First-principles data

We ran PW91 on hcp Mg [P63/mmc, hexagonal] (remark: doubtful) and found that its density of states within about 0.2 eV of the Fermi energy is 0.381 states/eV per atom.
When TaNb [P4/nmm] is calculated with DFT-PBEsol, the frequency of the lowest Γ-point optical mode (negative values denote imaginary frequencies) is 103.2 cm-1, the ab-plane electron-phonon resistivity at 300 K is 17.43 μΩ·cm, the c-axis ρe-ph at 300 K is 16.33 μΩ·cm, the dimensionless electron–phonon coupling λel-ph is 1.079 and the mean free path of electrons at 300 K is 2.942 nm. Experimentally, Nb0.5Ta0.5 (alloy, Im-3m) has a resistivity of 16.66 μΩ cm (300 K, drawn wire). Experimentally, TaNb (alloy, Im-3m) has an electron–phonon coupling constant of 0.78 (by McMillan's formula, from measured Tc and Debye temperature).
When Ti2WAl5 [P4/mmm, tetragonal] is calculated with DFT-r2SCAN, the elastic tensor component C33 is 222.3 GPa, the elastic tensor component C44 is 103.9 GPa and the Poisson's ratio νH in the Hill approximation is 0.263.
We ran MACE-MPA-0 (machine-learned potential) on ScYN2 [P4/nmm, tetragonal] and found that its elastic tensor component C44 is 140.3 GPa, its Poisson's ratio νH in the Hill approximation is 0.195, its longitudinal sound velocity vl (polycrystalline) is 8.427 km/s, its transverse elastic wave velocity in the polycrystal is 5.189 km/s and its θD from elastic constants is 720.0 K.